Computed values

LiGe2 (R-3m) by DFT (PBEsol) → volume 19.0 Å³/atom
IrSbP (#14), +1.6% biaxial strain in the (001) plane by DFT (PBEsol) → electron effective mass 0.50 m_e
intermetallic BaRh3Sn2 (#191), -3% biaxial strain in the (11-20) plane by DFT (LDA) (remark: doubtful) → density of states within about 0.2 eV of the Fermi level 0.323 states/eV per atom
magnesium mercury zinc sulfide Mg2Hg2ZnS5 (#160) by PET-OMat-S (machine-learned potential) → lowest optical phonon at the zone centre (negative if imaginary) 24.18 cm⁻¹
CH3Cl (#36) by DFT (LDA) → calculated smallest direct gap 5.356 eV
chalcopyrite AISe (#122), +2.4% uniaxial strain along [001] by DFT (LDA) → volume 26.5 Å³/atom [lab value: unstrained AgInSe2 (I-42d): volume = 27.27 Å³/atom (diffraction)]
intermetallic ScAgZn6 (#38) by SG4 → density of states within about 0.4 eV of the Fermi level 0.409 states/eV per atom
intermetallic Co4NiCu3 (#166), +1% biaxial strain in the (10-10) plane by DFT (PBEsol) → density of states within about 0.2 eV of the Fermi level 1.085 states/eV per atom, spin polarisation near the Fermi level -72.05 %, largest spin moment on one atom 1.612 μB, energy relative to the unstrained cell 2.158 meV/atom, mean in-plane stress, positive in tension 3.315 GPa